{"compound": "W₃MoSe₆Te₂", "space_group": "Pmm2", "system": "+4.5% shear strain between [010] and [001]", "method": "optB88-vdW", "calculated Eg (direct) [eV]": 0.841}
{"compound": "Ag₂GaBiGeO₆", "space_group": "C2", "method": "DD-RSH-CAM", "calculated Eg (direct) [eV]": 4.337, "median of the optical transition energies [eV]": 8.832}
{"compound": "Hg₃Mg₃SSe₅", "space_group": "P3m1", "method": "AM05", "remark": "doubtful: the gap is so narrow that the bands may be crossed or inverted", "calculated Eg (direct) [eV]": 0.019}
{"compound": "KBaAs", "space_group": "P-62m", "method": "hybrid DFT (HSE06)", "calculated Eg (direct) [eV]": 1.190, "directional harmonic mean hole mass ⟨1/mh*⟩⁻¹ [m_0]": 0.355}
{"compound": "α-Y₂Si₂O₇", "space_group": "P1̄", "system": "+0.5% uniaxial strain along [001]", "method": "B3PW91", "calculated Eg (direct) [eV]": 6.987}
{"compound": "C₁₃H₉NSe", "space_group": "P2₁2₁2₁", "system": "at 2 GPa", "method": "rVV10", "calculated Eg (direct) [eV]": 2.142}
{"compound": "2H-YCuO2", "space_group": "P63/mmc", "method": "r²SCANh", "calculated Eg (direct) [eV]": 3.834, "median of the optical transition energies [eV]": 7.965}
{"compound": "Ag₂In₂Te₃S", "space_group": "C2", "method": "hybrid DFT (HSE06)", "calculated Eg (direct) [eV]": 1.025}
{"compound": "C₂₄H₂₀Si", "space_group": "P4̄2₁c", "system": "+0.5% biaxial strain in the (110) plane", "method": "non-SCC DFTB+LJ (tight binding)", "calculated Eg (direct) [eV]": 5.211}
{"compound": "AgAl3Bi2Se2", "space_group": "P-4m2", "system": "at 1 GPa", "method": "hybrid DFT (HSE06)", "calculated Eg (direct) [eV]": 0.447}
{"compound": "NaZnCoH6", "space_group": "P312", "method": "HSEsol", "calculated Eg (direct) [eV]": 3.819, "directional harmonic mean hole mass ⟨1/mh*⟩⁻¹ [m_0]": 0.679}
{"compound": "GeS₂", "space_group": "I4̄2d", "system": "+2% biaxial strain in the (100) plane", "method": "hybrid DFT (HSE06)", "calculated Eg (direct) [eV]": 3.805, "energy relative to the unstrained structure [meV per atom]": 3.496, "⟨σ∥⟩ (tension positive) [GPa]": 1.103}
{"compound": "1T-HfSe₂", "measured": "smallest direct gap 2.02 eV (1T, reflectivity)", "method": "MN12-SX", "calculated Eg (direct) [eV]": 2.294, "directional harmonic mean hole mass ⟨1/mh*⟩⁻¹ [m_0]": 0.291}
{"compound": "PbFI", "system": "ultrathin sheet, +2% uniaxial strain in its plane, at right angles to a shortest lattice vector", "method": "N12-SX", "calculated Eg (direct) [eV]": 3.623, "energy relative to the unstrained structure [meV per atom]": 1.147, "σ2D (uniaxial, tensile positive) [N/m]": 0.875}
{"compound": "Cu₃AgGa₂Al₂Te₈", "space_group": "C2", "method": "PBEsol0", "calculated Eg (direct) [eV]": 1.626}
{"compound": "C10H18Br2N4S2Sn", "space_group": "P-1", "system": "at 1 GPa", "method": "DD-PBE0", "calculated Eg (direct) [eV]": 5.614}
{"compound": "Cs₂SiF₆", "space_group": "Fm3̄m", "system": "+2% biaxial strain in the (111) plane", "method": "GLLB-SC", "calculated Eg (direct) [eV]": 13.27}
{"compound": "chalcopyrite MgSiAs₂", "space_group": "I4̄2d", "system": "+1.5% shear strain between [100] and [001]", "measured": "unstrained MgSiAs2 (I-42d): band gap 1.83 eV", "method": "QSGW", "calculated Eg (direct) [eV]": 1.968, "median of the optical transition energies [eV]": 5.034}
{"compound": "LaTaN₂O", "space_group": "Fmmm", "system": "+1.5% biaxial strain in the (001) plane", "measured": "unstrained LaTaN2O (alloy, Imma): band gap 2.0 eV (optical measurement)", "method": "hybrid DFT (HSE06)", "calculated Eg (direct) [eV]": 1.550, "directional harmonic mean hole mass ⟨1/mh*⟩⁻¹ [m_0]": 1.780, "energy relative to the unstrained structure [meV per atom]": 7.363, "⟨σ∥⟩ (tension positive) [GPa]": 6.152}
{"compound": "GeSc₂Se₄", "system": "ultrathin sheet", "method": "GW (G₀W₀@r²SCAN)", "calculated Eg (direct) [eV]": 2.055}
{"compound": "C₆H₁₀Cl₄N₄Pt", "space_group": "P1̄", "system": "at 0.5 GPa", "method": "rVV10", "calculated Eg (direct) [eV]": 2.182}
{"compound": "C7H9NO2S", "space_group": "P1", "system": "at 2 GPa", "method": "HISS", "calculated Eg (direct) [eV]": 5.265}
{"compound": "Ba₂SBr₂", "space_group": "R3̄m", "system": "on the lattice of Pb2SBr2", "method": "GW (G₀W₀@HSE06)", "calculated Eg (direct) [eV]": 4.912}
{"compound": "PbH₃F₂NOS", "space_group": "P1̄", "system": "at 0.5 GPa", "method": "HISS+SOC", "calculated Eg (direct) [eV]": 6.343}
{"compound": "TiGe₂SiO₈", "space_group": "Cmmm", "method": "DFT (PBEsol)", "calculated Eg (direct) [eV]": 1.813}
{"compound": "Y6WSe12", "space_group": "R-3", "method": "hybrid DFT (HSE06)", "calculated Eg (direct) [eV]": 0.887}
{"compound": "Cs₂H₂Te", "space_group": "C2/c", "system": "+2% biaxial strain in the (010) plane", "method": "DD-r²SCANH", "calculated Eg (direct) [eV]": 4.845}
{"compound": "MgAsP", "space_group": "C222", "system": "+2.25% shear strain between [001] and [010]", "method": "r²SCAN+rVV10", "calculated Eg (direct) [eV]": 1.321}
{"compound": "GeSe₃", "space_group": "P2₁/m", "system": "+1.6% biaxial strain in the (001) plane, other dimensions held", "method": "hybrid DFT (HSE06)", "calculated Eg (direct) [eV]": 0.588}
{"compound": "Ne", "space_group": "Fm3̄m", "system": "at 4.5 GPa", "measured": "Ne (solid, Fm-3m) at ambient pressure: band gap 21.4 eV (between occupied and unoccupied single-particle bands)", "method": "HSE06+D3", "calculated Eg (direct) [eV]": 15.55}
{"compound": "Si₅Ge₆C", "space_group": "P3m1", "system": "+1.5% uniaxial strain along [0001], other dimensions held", "method": "SOGGA11-X", "remark": "doubtful", "calculated Eg (direct) [eV]": 1.023}
{"compound": "Mg2Hg2SSe3", "space_group": "R3m", "method": "B1WC", "calculated Eg (direct) [eV]": 0.901}